Simulation summary

Q: What does HSE06@PBE give for Zn₂HfSiO₆ (space group R3, rhombohedral) (at 4 GPa)?
A: The calculated smallest direct gap is 5.521 eV.

Task: estimate the HSE06@PBE result for HfPtS₂Se₂ (space group Pm, monoclinic) (+4.5% shear strain between [010] and [100]).
Answer: calculated smallest direct gap 1.346 eV

Q: What does HSEsol give for BiNbO₄ (space group Cmmm, orthorhombic)?
A: The calculated smallest direct gap is 2.336 eV.
When BiNbO4 (P-1) is measured, the band gap is 3.36 eV (powder, diffuse reflectance).

Task: estimate the HSE06@PBE result for t-HfO₂ (at 5 GPa).
Answer: calculated smallest direct gap 6.559 eV
When HfO2 (monoclinic, P21/c) at ambient pressure is measured, the smallest direct gap is 5.61 eV (powder, 300 K, diffuse reflectance).

Q: What does DFT-PBEsol give for paraelectric LiNbO3 (space group R-3c) (at 5 GPa)?
A: The calculated smallest direct gap is 2.698 eV.
Experiment gives LiNbO3 (R3c) at ambient pressure a smallest direct gap of 3.8 eV (single crystal, optical absorption).

Task: estimate the HSE06@PBE result for ordered W₀.₇₅Mo₀.₂₅O₃ (space group I4mm, tetragonal).
Answer: calculated smallest direct gap 2.024 eV

Task: estimate the DFT-PBE result for RbH₈InN₄ (space group P4/n, tetragonal).
Answer: calculated smallest direct gap 2.796 eV

Task: estimate the PBE0@PBE result for GaAl₂N₃ (space group P3m1, trigonal) (+3% biaxial strain in the (0001) plane, other dimensions held).
Answer: calculated smallest direct gap 4.362 eV
In experiments on GaAl2N3 (alloy, P63mc), the band gap is 4.87 eV (film, optical transmittance and reflectance).

Task: estimate the DFT-PBE result for Mg₂CdZn₃O₆ (space group Cm, monoclinic) (+1% biaxial strain in the (001) plane, other dimensions held).
Answer: calculated smallest direct gap 0.937 eV

Q: What does PBE0@PBE give for HgZn3S3Se (space group P3m1)?
A: The calculated smallest direct gap is 2.505 eV.

Task: estimate the HSE06@PBE result for AlB3P4 (space group Pmm2).
Answer: calculated smallest direct gap 1.720 eV

Task: estimate the GW (G0W0@PBE) result for ordered Sc₀.₅In₀.₅N (space group R-3m, rhombohedral).
Answer: calculated smallest direct gap 3.020 eV